{"formula": "Ti3VO8", "sg": "C2/m, monoclinic", "case": "+0.75% (100) biaxial strain", "xc": "PW91+U", "maximum local spin moment [μB]": 0.974}
{"formula": "Ag2NiV2F14", "sg": "C2/m, monoclinic", "xc": "PBE+U", "maximum local spin moment [μB]": 1.850}
{"formula": "BaCrO2", "sg": "P4/mmm", "case": "-1% biaxial strain in the (001) plane", "xc": "GGA-PBE", "maximum local spin moment [μB]": 2.771, "strain energy per atom [meV per atom]": 2.647, "mean in-plane stress (negative in compression) [GPa]": -2.559}
{"formula": "cubic perovskite KFeF3", "xc": "GGA-PBEsol", "remark": "not the ground state", "maximum local spin moment [μB]": 3.531, "lab value": "ordered moment = 4.42 μB (for Fe)"}
{"formula": "Ca3Re2CoO9", "sg": "Cmcm, orthorhombic", "xc": "PBE+U", "maximum local spin moment [μB]": 2.700}
{"formula": "CsLi3Fe4F12", "sg": "Pm, monoclinic", "xc": "r²SCAN", "maximum local spin moment [μB]": 3.690}
{"formula": "Li2Fe4OF8", "sg": "Cc", "xc": "PBE+U", "maximum local spin moment [μB]": 3.770}
{"formula": "cubic K2ReBr6", "sg": "Fm-3m, cubic", "xc": "AM05", "remark": "not the ground state", "maximum local spin moment [μB]": 1.892}